{"compound": "orthorhombic AgGaTe2", "space_group": "No. 31", "experimental value": "AgGaTe2 (I-42d): volume 29.51 Å³/atom (diffraction)", "method": "PET-OMat-S (machine-learned potential)", "volume per atom [Å³/atom]": 32.1}
{"compound": "monoclinic Ca3Pd4Sn2(010) slab", "space_group": "No. 12", "system": "9.0 Å thick layer", "method": "r2SCAN", "remark": "doubtful", "DOS within ~0.2 eV of E_F [states/eV per atom]": 0.574}
{"compound": "monoclinic Rb2SrZn2Se2S2", "space_group": "No. 8", "method": "WC", "remark": "doubtful: it includes the strain energy of another functional's geometry", "excess enthalpy over a mechanical mixture of C2/m Rb2SrZn2S4 and C2/m Rb2SrZn2Se4 [meV/atom]": 4.270}
{"compound": "cubic TaMoFe4", "space_group": "No. 216", "system": "molybdenum-site rhenium, 1 out of 4", "method": "mBEEF", "remark": "doubtful: it includes the strain energy of another functional's geometry", "energy of substitution [eV]": 0.00}